Simulation summary

GAM predicts that the (100) face of Hf2Zr2CN [Cmmm] (15.1 Å film) has an electron work function of 3.36 eV. PET-OMat-S (machine-learned potential) predicts that Sb on the Si site in ThSiSe [I4/mmm] (1 in 10) has a substitutional energy of -0.39 eV. PBEsol predicts that Ti2CoAu [P21/m] has a cell volume per atom of 14.7 Å^3/atom. HSE06 predicts that Ti4CO [I4_1md] has a calculated bandgap energy of 0.00 eV. r²SCAN gives Ag on the Mo site in TiV2Mo [F-43m] (12.5% Ag) a unit cell dimension a of 6.163 Å, an average nearest-neighbor distance at the 8-coordinate dopant site of 2.749 Å and a relative variation of the volume per atom of 0.512 %. PBEsol gives the (110) face of Se [Cmcm] (8.7 Å film) a surface energy γ of 0.29 J/m2. Experimentally, Se (P3121) has a mean surface energy of 0.291 J/m² (sessile drop). LDA predicts that the (11-20) face of TaSi2C3 [P3m1] (8.5 Å film) has a calculated bandgap energy of 0.00 eV. PBEsol gives a neutral Al vacancy in NbAuAl [I4mm] (27-atom cell) an electronic density of states near the Fermi level (within about 0.4 eV) of 0.472 states/eV per atom. r²SCAN predicts that Mo3N2 [R-3m] has an electronic density of states near the Fermi level (within about 0.4 eV) of 0.509 states/eV per atom. HSE06 gives the (100) face of CeCoGe3 [I4mm] (4.3 Å film) a calculated bandgap energy of 0.00 eV. Experiment gives bulk CeCoGe3 (I4mm) a band gap of 0 eV (a metal, no gap). MACE-MPA-0 (machine-learned potential) predicts that P on the Se site (site 4 of 4) in VMo2NbSe8 [P-6m2] (1 in 24) (remark: doubtful: it includes the strain energy of another functional's geometry) has a substitutional energy of 1.34 eV. PBEsol gives Ti2CuPt2 [Fmm2] an electronic density of states near the Fermi level (within about 0.4 eV) of 0.890 states/eV per atom.